Computed values

According to DFT-PBEsol, CaN2 (I4/mmm) has a lattice parameter a of 3.545 Å, a c lattice constant of 5.902 Å, a ρ_calc of 3.048 g cm⁻³ and a ⟨dNN⟩ of 1.610 Å. Experiment gives it a = 3.575, c = 5.984 Å (298 K, powder X-ray diffraction). According to PET-OMat-S+D3(BJ) (machine-learned potential), In2O3 (Pbcn) has a volume of 12.6 Å³ per atom. When In2O3 (R-3c) is measured, the volume is 12.61 Å³/atom (diffraction).